3R-tantalum disulfide | HSE06+D3(BJ) | calculated band gap E_g 0.00 eV
Heusler InNi2Mg | PBEsol | calculated band gap E_g 0.00 eV
Al2InZr in No. 119 | HSE06 | calculated band gap E_g 0.00 eV
Mo3TeS8 in No. 166 | r²SCAN+rVV10 | calculated band gap E_g 0.00 eV
ordered In0.8Al0.2P in No. 44 | LDA | calculated band gap E_g 0.75 eV [measured: In0.8Al0.2P (P63mc): band gap = 1.8 eV (nanostructure, 300 K, broad cathodoluminescence peak assigned to the shell)]
MgZnY in P-62m | HSE06 | calculated band gap E_g 0.00 eV
Li2MgCdP2 in P-4m2 | PBEsol | calculated band gap E_g 1.33 eV
Mg2ZnCdO4 in I-4 | HSE06 | calculated band gap E_g 3.12 eV
lithium tetraselenophosphate in No. 31, under an applied pressure of 1.5 GPa | M06 | calculated band gap E_g 3.77 eV
manganese(II) oxide in No. 36, (001) in-plane biaxial strain of -2% | r²SCAN+rVV10 | calculated band gap E_g 0.57 eV [measured: unstrained MnO (Fm-3m): band gap = 3.9 eV]
In2Ba3As3P in No. 5, under an applied pressure of 2 GPa | PBEsol+D3(BJ) | calculated band gap E_g 0.80 eV
TiTaNb2Mo4 in R-3m, on the lattice of TiTaW2Mo4 | r2SCAN | calculated band gap E_g 0.00 eV
CaHOF in No. 160, (0001) in-plane biaxial strain of +1.6%, no out-of-plane cell relaxation | optB88-vdW | calculated band gap E_g 4.65 eV
Mg3CaSe4 in No. 8, under an applied pressure of 2 GPa | HSE06 | calculated band gap E_g 2.74 eV
Rb2SCl6 in Fm-3m, +1% uniaxial strain along [111], other dimensions held | PBEsol+D3(BJ) | calculated band gap E_g 1.95 eV
oxalic acid in No. 14 | QSGW | calculated band gap E_g 8.10 eV
cobalt metastannate in No. 148 | PBEsol+DMFT | calculated band gap E_g 2.52 eV
ZnNiP in I4/mmm, on the lattice of MgNiP | MVS | calculated band gap E_g 0.00 eV
magnesium selenate in No. 63 | sX-LDA | calculated band gap E_g 5.28 eV
SbScS2Te in Cm | HSE06+D3(BJ) | calculated band gap E_g 1.28 eV
TiPt2S3Se3 in P3m1, on the lattice of HfPt2S3Se3 | optB86b-vdW | calculated band gap E_g 0.00 eV
IrSrCsH6 in No. 216 | DD-r²SCANH | calculated band gap E_g 5.54 eV
BeO in P63/m | HSE06 | calculated band gap E_g 8.20 eV [measured: BeO (wurtzite, P63mc): band gap = 10.6 eV]
BiPS in No. 1 | HSE06+D3(BJ) (remark: doubtful: the cells may differ in a second way, such as a distortion that only some of them made, so their differences needn't come from the stated change) | calculated band gap E_g 0.98 eV
cesium triiodide in No. 166 | r2SCAN | calculated band gap E_g 1.89 eV [measured: CsI3 (Pnma): band gap = 1.79 eV (single crystal)]
ordered Sn0.5Ge0.5 in No. 51, under an applied pressure of 6 GPa | HSE06 | calculated band gap E_g 0.00 eV
Rb5AuO2Te in P4/mmm | HSE06 | calculated band gap E_g 2.35 eV
Zn5S4Te in R3m, at 1.5 GPa | GW (G0W0 from r²SCAN) | calculated band gap E_g 1.46 eV
ScY3Ga2N6 in P3m1, on the lattice of ScIn3Ga2N6 | BLYP | calculated band gap E_g 1.48 eV
Nb2Si3C5 in No. 156 | OFR2 | calculated band gap E_g 0.00 eV
wolframite-type magnesium molybdate in No. 13 | DD-r²SCANH | calculated band gap E_g 4.75 eV [measured: MgMoO4 (C2/m): band gap = 4.97 eV (single crystal, optical absorption edge)]
TaCu3S2Te2 in No. 35, under an applied pressure of 6 GPa | HSE06 | calculated band gap E_g 1.71 eV